crystal, symmetry, case, method, remark, result, expt.
MgCd2Cl6, P-31m, "two-dimensional crystal, 1 monolayer", PBE+D3(BJ), -, cleavage energy 0.2 J/m^2, -
TaSnSe4, P2/m, "two-dimensional crystal, thickness of 2 layers", PBE+D3(BJ), -, work function φ 5.3 eV, -
MgZn3Ge4Te12, Pm, -, DFT-PBEsol, -, mass density 6.046 g cm⁻³; nearest-neighbor distance averaged over all atoms 2.736 Å; unit-cell parameter a 9.756 Å; unit cell dimension b 4.194 Å; lattice parameter c 13.71 Å; β (conventional cell) 90.88 °, -
MnP-type platinum monogermanide(100) surface, -, 8.6 Å thick layer, DFT-PBEsol, -, density of states N(E) averaged over approximately EF ± 0.2 eV 0.448 states/eV per atom, -
Pt2Si3(0001) surface, P63/mmc, 18.1 Å thick layer, PET-OMat-S (machine-learned potential), -, surface energy per unit area 1.0 J/m^2, -
Hf4C3N, R-3m, "S-on-C substitution (site 2 of 2), sublattice concentration 1/12", PET-OMat-S (machine-learned potential), -, energy of substitution 0.1 eV, -
zinc-blende SiGe(110) surface, -, 15.9 Å film with H-terminated surfaces, MACE-MPA-0 (machine-learned potential), -, surface energy γ relative to the bulk crystal and gas-phase H2 0.155 J/m^2, -
rock-salt SrTe, Fm-3m, "(110) surface, 4.8 Å film", RPBE, -, ionisation energy 4.6 eV, -
HfTaSe4, P2/m, "two-dimensional crystal, thickness of 2 layers", PBE+D3(BJ), -, nearest-neighbor distance averaged over all atoms 2.616 Å; separation of the outermost nuclei along the surface normal 9.396 Å; mean spacing of neighbouring layers 6.107 Å, -
PdSe2, Pa-3, "(001) surface, 9.4 Å film", DFT (r2SCAN), doubtful: it includes the strain energy of another functional's geometry, surface energy per unit area 0.3 J/m^2, -
YLuGe2O7, C2, -, DFT-PBEsol, -, volume per atom 14 Å3/atom, -
AlBN2, Amm2, -, r2SCAN+rVV10, -, mass density 2.579 g cm⁻³; nearest-neighbor distance averaged over all atoms 1.549 Å; unit-cell parameter a 6.174 Å; unit cell dimension b 8.439 Å; lattice parameter c 4.880 Å; average bond length from B to its 3 closest atoms 1.489 Å, -
InAlPSb, R3m, -, DFT (r2SCAN), -, calculated Eg^dir 0.512 eV, -
MgCd2ZnS4, Pm, "neutral Mg-site vacancy, 32-atom supercell at -1.2% equibiaxial strain in (001) ({10-10} in the parent's Miller-Bravais indices), pure elements as reservoirs", PET-OMat-S+D3(BJ) (machine-learned potential), -, E_f 5.6 eV, -
aluminium nitride(10-10) surface, -, 8.1 Å thick layer, DFT-PBEsol, -, calculated Eg^dir 2.684 eV, bulk AlN (P63mc): band gap = 6.19 eV (7 K)
GaB3P4, P-43m, -, DFT-PBEsol, -, volume per atom 14 Å3/atom, -
zirconium(IV) sulfide(001) surface, P21/c, 9.3 Å thick layer, DFT-PBEsol, -, nearest-neighbor distance averaged over all atoms 2.450 Å; vertical distance between the film's topmost and bottommost nuclei 8.714 Å; separation of the closest pair of atoms 2.354 Å, -
Mg2CdZn3O6, R3, -, DFT (r2SCAN), -, average electron effective mass 0.25 m_0, -
gadolinium(II) oxide, F-43m, "La-on-Gd substitution, sublattice concentration 1/16", DFT-PBEsol, -, energy of substitution 0.2 eV, -
α-tungsten silicide(001) surface, -, 15.7 Å thick layer, PET-MAD-S 1.6 (machine-learned potential), -, surface energy per unit area 2.2 J/m^2, -
dicopper tin trisulfide, Cc, -, DFT-PBE, doubtful: it includes the strain energy of another functional's geometry, formation energy -0.3 eV per atom, formation enthalpy = -264 kJ/mol (from its formation enthalpy from sulphides)
B3 aluminium phosphide(110) surface, -, 9.7 Å thick layer, DFT (LDA), -, ionisation energy 5.9 eV, -
orthorhombic LaInO3, Pnma, "(100) surface, 5.9 Å film", PET-OMAD-S (machine-learned potential), -, surface energy per unit area 0.8 J/m^2, -
CuAu-ordered InGaP2, P-4m2, "S-on-P substitution, sublattice concentration 1/16", DFT (LDA), -, calculated widest band gap in the vicinity of the Fermi level 0.612 eV; calculated electronic gap between occupied and empty levels 0.000 eV, "undoped In0.5Ga0.5P (alloy): band gap = 1.99 eV (13 K, direct)"